DFT results

| compound | symmetry | functional | magnetic moment [μB/atom] | experiment |
|---|---|---|---|---|
| Co$_{2}$Ni$_{5}$Cu$_{2}$ | #12 | DFT-r2SCAN | 0.77 | - |
| Fe$_{4}$Pd$_{7}$Pt | #2 | DFT-r2SCAN | 1.30 | - |
| K$_{3}$Ce$_{2}$HgS$_{6}$ | #12 | r2SCAN+rVV10 | 0.00 | - |
| Rb2MnU3O11 | R-3c | r2SCAN+U | 0.29 | - |
| KCoVS$_{3}$ | #11 | DFT-r2SCAN | 0.16 | - |
| Hg$_{3}$MnTe$_{4}$ | #215 | r2SCAN+rVV10 | 0.00 | - |
| Na$_{2}$MnGaS$_{4}$ | #82 | DFT-r2SCAN | 0.00 | - |
| KLi$_{2}$MnBr$_{6}$ | #2 | r2SCAN+U+rVV10 | 0.00 | - |
| V6AuSn | Pm-3 | DFT-r2SCAN | 0.00 | - |
| NaCu$_{2}$AuCl$_{8}$ | #10 | r2SCAN+rVV10 | 0.00 | - |
| Co$_{2}$Mn$_{3}$O$_{8}$ | #31 | r2SCAN+U | 0.23 | - |
| Au$_{2}$F$_{5}$ | #2 | DFT-r2SCAN | 0.00 | - |
| Ni2Pt3Zn | P4/mmm | DFT-r2SCAN | 0.43 | - |
| C$_{10}$H$_{14}$Cl$_{2}$CoN$_{2}$O$_{2}$ | #2 | r2SCAN+rVV10 | 0.00 | - |
| K2OsI2Cl4 | C2/m | r2SCAN+rVV10 | 0.00 | - |
| Co$_{4}$As$_{3}$S$_{5}$ | #146 | DFT-r2SCAN | 0.08 | - |
| C$_{15}$H$_{17}$FeI$_{2}$N$_{2}$O$_{3}$ | #2 | r2SCAN+rVV10 | 0.00 | - |
| hollandite-type AgMn$_{4}$O$_{8}$ | - | r2SCAN+U | 1.00 | - |
| Ba3NiIr2O9 | P63/mmc | r2SCAN+U | 0.40 | - |
| monoclinic barium silver uranium sulfide Ba2Ag2US5 | C2/m | r2SCAN+rVV10 | 0.20 | - |
| Ti4Cr9 | R-3m | DFT-r2SCAN | 0.00 | - |
| SrUS2F | P4/nmm | DFT-r2SCAN | 0.00 | - |
| LaY2Pt | Cmcm | DFT-r2SCAN | 0.26 | - |
| TaFeCoZn | #216 | DFT-r2SCAN | 0.00 | - |
| Ca2MnScO6 | P21/c | r2SCAN+U | 0.20 | - |
| YbMn4Al8 | I4/mmm | DFT-r2SCAN | 0.00 | - |
| Tl$_{2}$CuBrCl$_{3}$ | #71 | r2SCAN+rVV10 | 0.00 | - |
| CrRu$_{4}$Al$_{3}$ | #123 | DFT-r2SCAN | 0.00 | - |
| Mn$_{2}$FeO$_{5}$ | #63 | r2SCAN+U | 0.25 | - |
| CsAmSe2 | R-3m | r2SCAN+rVV10 | 1.50 | - |
| Eu2MnSi2O7 | P-421m | r2SCAN+U | 0.75 | saturation moment per atom = 0.75 μB (powder, M(H) up to 9 T at 1.8 K) |
| Sr$_{2}$CuPdO$_{4}$ | #123 | DFT-r2SCAN | 0.00 | - |